Calculated properties

At the rev-vdW-DF2 level, lead sesquioxide (space group R-3, rhombohedral) shows a computed minimum direct band gap of 1.272 eV.
At the HSE06+D3 level, AsSeBr (space group P6$_3$mc, hexagonal) shows a computed minimum direct band gap of 1.880 eV, an arithmetic mean of the Voigt and Reuss shear moduli of 13.15 GPa, a Young's modulus (Voigt–Reuss–Hill average) of 33.09 GPa, a single-crystal elastic constant C11 of 80.14 GPa, a single-crystal elastic constant C12 of 26.11 GPa and a single-crystal elastic constant C13 of 5.81 GPa.
According to DD-RSH-CAM, MgC2 (space group P42/mnm) (-0.8% biaxial strain in the (001) plane) has a computed minimum direct band gap of 4.813 eV and a median energy of optical excitations of 8.860 eV.
According to r²SCAN+SOC, LiYRhSb (space group F-43m, cubic) has a computed minimum direct band gap of 1.151 eV.
According to HSE06, silver aluminium sulfide (space group Pna2$_1$, orthorhombic) (+3% uniaxial strain along [001]) has a computed minimum direct band gap of 3.170 eV, an E(ε) − E(0) of 5.259 meV per atom and a uniaxial stress (+ tensile, − compressive) of 2.672 GPa. In the lab, unstrained AgAlS2 (I-42d) shows a band gap of 3.13 eV (single crystal, room-temperature gap).
According to r2SCAN, In$_4$Ga$_2$AlAs$_7$ (space group C2, monoclinic) (-0.8% biaxial strain in the (001) plane) has a computed minimum direct band gap of 0.663 eV.
According to r2SCAN, LuAgO$_2$ (space group P6$_3$/mmc, hexagonal) has a computed minimum direct band gap of 2.739 eV.
According to r²SCAN+D3(BJ), C2H4P4 (space group Cc) (at 3 GPa) has a computed minimum direct band gap of 1.502 eV.
According to HSE06, C$_5$H$_{12}$Cl$_2$N$_2$Pd (space group P2$_1$2$_1$2$_1$, orthorhombic) (at 1.5 GPa) has a computed minimum direct band gap of 3.818 eV.
At the HSE06 level, lithium metasilicate (space group Cmc2$_1$, orthorhombic) shows a computed minimum direct band gap of 7.534 eV.
At the rVV10 level, C$_2$H$_8$CdI$_2$N$_4$Te$_2$ (space group P2$_1$/c, monoclinic) shows a computed minimum direct band gap of 1.993 eV.
According to HSE06, Ag$_2$CdZn$_3$Ga$_2$S$_8$ (space group P1, triclinic) (-1.5% uniaxial strain along [010]) has a computed minimum direct band gap of 2.680 eV.
At the PBE0-1/3 level, Zr$_4$Pt$_4$SnGeSi$_2$ (space group Pm, monoclinic) (+2.4% uniaxial strain along [001]) shows a computed minimum direct band gap of 2.501 eV.
At the r2SCAN level, Ge$_2$S$_3$H$_2$ (space group R-3, rhombohedral) (-0.75% biaxial strain in the (0001) plane) shows a computed minimum direct band gap of 2.986 eV.
At the rev-vdW-DF2 level, C$_6$H$_3$I$_3$ (space group P2$_1$2$_1$2$_1$, orthorhombic) (at 1.5 GPa) shows a computed minimum direct band gap of 2.599 eV.
According to HSE06, InSbS$_2$ (space group R3m, rhombohedral) has a computed minimum direct band gap of 0.860 eV.
At the LDA level, phosphorus trifluoride (space group Ama2, orthorhombic) shows a computed minimum direct band gap of 5.648 eV.
At the B3PW91 level, CuNiSbS3 (space group P212121) (+1% biaxial strain in the (001) plane) shows a computed minimum direct band gap of 1.798 eV.
At the HSE06 level, Li2HgSiS3Se (space group Cm) shows a computed minimum direct band gap of 2.892 eV.
According to HSE06, post-aragonite calcium carbonate (space group Pmmn, orthorhombic) has a computed minimum direct band gap of 6.443 eV.
At the PBEsol+D3(BJ) level, CO2-III (space group Cmce) shows a computed minimum direct band gap of 6.976 eV.
At the SCAN+rVV10 level, C$_{34}$H$_{24}$S$_2$ (space group C2/c, monoclinic) shows a computed minimum direct band gap of 0.959 eV.
At the HSE06 level, In$_3$Ga$_4$SbAs$_6$ (space group Cm, monoclinic) (+2% biaxial strain in the (001) plane) shows a computed minimum direct band gap of 0.214 eV.
According to DD-RSH-CAM, BaHfN$_2$ (space group P4/nmm, tetragonal) has a computed minimum direct band gap of 2.530 eV. As measured, BaHfN2 (P4/nmm) has a smallest direct gap of 2.18 eV (298 K, diffuse reflectance).
According to r²SCAN+D3(BJ), C4H9NO2Se (space group P-1) has a computed minimum direct band gap of 4.386 eV.
According to PBE0@PBE, anti-CdCl2-type caesium oxide (space group R-3m, rhombohedral) (-1.5% biaxial strain in the (0001) plane) has a computed minimum direct band gap of 3.638 eV. In experiments on unstrained Cs2O (R-3m), the smallest direct gap is 2.2 eV (powder, 4.2 K, optical absorption).
According to r2SCAN, KNa$_2$Cl$_3$ (space group P-3m1, trigonal) has a computed minimum direct band gap of 5.840 eV.
According to DD-r²SCANH, CO (space group Pnma) (at 1 GPa) has a computed minimum direct band gap of 11.08 eV.
According to HSE06, Li$_2$Ba$_7$Sn$_2$P$_{12}$O$_{40}$ (space group P-1, triclinic) has a computed minimum direct band gap of 5.486 eV.
According to HSE12, GaAl3N2P2 (space group P3m1) (+1.5% biaxial strain in the (11-20) plane, other dimensions held) has a computed minimum direct band gap of 0.210 eV.
At the GW (G0W0 from PBEsol) level, 4H-GeC (space group P63mc) (-1.5% uniaxial strain along [0001]) shows a computed minimum direct band gap of 3.996 eV.
At the r2SCAN level, Zn8SeTe7 (space group Pmm2) shows a computed minimum direct band gap of 1.529 eV.